DFT results

orthorhombic ordered W0.375Mo0.625 (space group Fmmm, orthorhombic) by HSEsol => density of states within about 0.2 eV of the Fermi level 0.446 states/eV per atom
hexagonal Ti3Fe2Ga3 (space group P-62m, hexagonal) by vdW-DF2 => density of states within about 0.4 eV of the Fermi level 0.715 states/eV per atom
hexagonal CaSiTeO6 (space group P-6c2, hexagonal), +4.5% strain along the [0001] axis, no transverse cell relaxation by hybrid DFT (HSE06) => calculated smallest direct gap 5.514 eV
cubic TiCuCoAl (space group F-43m, cubic) by DFT-PBEsol => density of states within about 0.2 eV of the Fermi level 0.882 states/eV per atom, mean Fermi velocity 2.483 10⁵ m/s, shear modulus (Hill average) 68.95 GPa, Young's modulus (Hill average) 182.6 GPa, elastic constant C11 224.5 GPa, elastic constant C12 147.8 GPa
monoclinic BaAg2HfSe2S2 (space group C2, monoclinic) by DFT (r2SCAN) => volume 26.9 Å³/atom
tetragonal MoCu3Zn2 (space group P4/mmm, tetragonal) by DFT (LDA) (remark: doubtful: it includes the strain energy of another functional's geometry) => formation energy 0.01 eV/atom
rhombohedral La2Si2Te (space group R-3m, rhombohedral) by hybrid DFT (HSE06) => bulk modulus 68 GPa
rhombohedral Y2Sc2AlN5 (space group R-3m, rhombohedral) by DFT-PBEsol => formation energy -1.71 eV/atom
Lu2Ni2GeSi (space group P-6m2) by PET-OMat-S (machine-learned potential) => formation energy -0.77 eV/atom
tetragonal Ga2Te5 (space group I4/m, tetragonal), uniaxial strain ∥ [100]: +2.25% by DFT (LDA) => lowest optical phonon at the zone centre (negative if imaginary) 61.01 cm⁻¹
B1 MgTe by DFT (r2SCAN) => volume 26.3 Å³/atom; vs experiment: MgTe (P63mc): volume = 32.42 Å³/atom (diffraction)
tetragonal ScTiP (space group P4/nmm, tetragonal) by MACE-MPA-0 (machine-learned potential) => volume 16.4 Å³/atom
Ge3Sn3S4Se2 (space group P3m1) by PET-OMat-S (machine-learned potential) => bulk modulus 35 GPa
CaLaRhPt (space group Amm2) by DFT (r2SCAN) => volume 23.3 Å³/atom
LaMo5 (space group P4/mmm) by PET-OMat-S (machine-learned potential) (remark: without LO-TO splitting) => highest zone-center phonon frequency 243 cm-1
B2 PdCu, at 8 gigapascals by DFT (LDA) => density of states within about 0.2 eV of the Fermi level 0.948 states/eV per atom, mean Fermi velocity 3.234 10⁵ m/s